We ran r²SCAN on Li2O(100) in P42/mnm, #136 (10.7 Å thick layer) and found that its theoretical minimum direct band gap is 2.545 eV.
When BiYSe(100) in P4/nmm, #129 (4.2 Å thick layer) is calculated with HSE, the theoretical minimum direct band gap is 1.576 eV.
When Pb2AuI7 in P-1 is calculated with HSE, the theoretical minimum direct band gap is 1.807 eV.
Experiment gives InAs0.50Sb0.50 (alloy, zinc blende, F-43m) a band gap of 0.11 eV (film, 5 K, magneto-infrared transmission). When the (110) surface of In2AsSb in Pmc21 (7.7 Å film) is calculated with HSEsol, the theoretical minimum direct band gap is 1.304 eV.